{"compound": "tungsten palladium gallium sulfide (W₄PdGaS₈)", "space_group": "F4̄3m", "method": "PBEsol", "volume [Å³/atom]": 17.8}
{"compound": "D022 NbAl3", "space_group": "I4/mmm", "system": "+1% biaxial strain in the (110) plane", "method": "HSE06", "computed band gap [eV]": 0.00, "experimental value": "unstrained NbAl3 (phase not stated): band gap 0 eV (metallic, no gap)"}
{"compound": "nickel antimonide (Ni₃Sb₂)", "space_group": "Ibam", "system": "-1% biaxial strain parallel to (001)", "method": "PBEsol", "density of states within about 0.2 eV of the Fermi level [states/eV per atom]": 0.490, "energy relative to the unstrained cell [meV/atom]": 2.163, "mean in-plane stress, positive in tension [GPa]": -2.300}
{"compound": "Cd₆Zn₄Se₂TeS₇", "space_group": "Pm", "method": "TASK", "computed band gap [eV]": 1.52}
{"compound": "GeScSbTe₄", "space_group": "Cm", "method": "r2SCAN+rVV10", "formation energy [eV/atom]": -0.54}
{"compound": "magnesium chromium selenide (MgCr₅Se₈)", "space_group": "F4̄3m", "method": "LDA", "density of states within about 0.4 eV of the Fermi level [states/eV per atom]": 0.338, "spin polarisation near the Fermi level [%]": 80.03, "largest spin moment on one atom [μB]": 3.295}
{"compound": "C₂H₃AgClN", "space_group": "P2₁/m", "method": "DD-PBE0", "computed band gap [eV]": 5.49}
{"compound": "sodium uranate(V)", "space_group": "Pm3̄m", "method": "PBEsol", "volume [Å³/atom]": 15.4, "experimental value": "NaUO3 (Pnma): volume 14.11 Å³/atom (diffraction)"}
{"compound": "Ti₅Nb₄Ir intermetallic", "space_group": "P4/mmm", "method": "WC", "computed band gap [eV]": 0.00}
{"compound": "Fe₇Pt intermetallic", "space_group": "Cmmm", "system": "+1% biaxial strain parallel to (010)", "method": "PET-OMat-S (machine-learned potential)", "volume [Å³/atom]": 12.5}
{"compound": "potassium hexafluorostannate", "space_group": "P3̄1m", "method": "HSE06", "computed band gap [eV]": 7.83}
{"compound": "strontium lead oxide (Sr₃PbO₄)", "space_group": "Pm3̄m", "method": "r2SCAN+rVV10", "electron effective mass [m_e]": 0.34}